Simulation summary

crystal & space group & system & functional & calculated band gap E$_g$ [eV] & experiment \\
\hline
Hf2ZrTiO8 & P-42m & -1.2% biaxial strain in the (001) plane & HSEsol & 5.05 & - \\
Cu$_7$Mo$_6$ & R$\bar{3}$m, no. 166 & - & SCAN & 0.00 & - \\
MoSSeTe$_2$W & P3m1, no. 156 & +1.6% uniaxial strain along [11-20] & HSE06 & 0.92 & - \\
ordered PbS$_{0.5}$Se$_{0.5}$ & R$\bar{3}$m, no. 166 & - & LDA & 0.34 & PbS0.5Se0.5 (alloy, Fm-3m): band gap = 0.33 eV (300 K) \\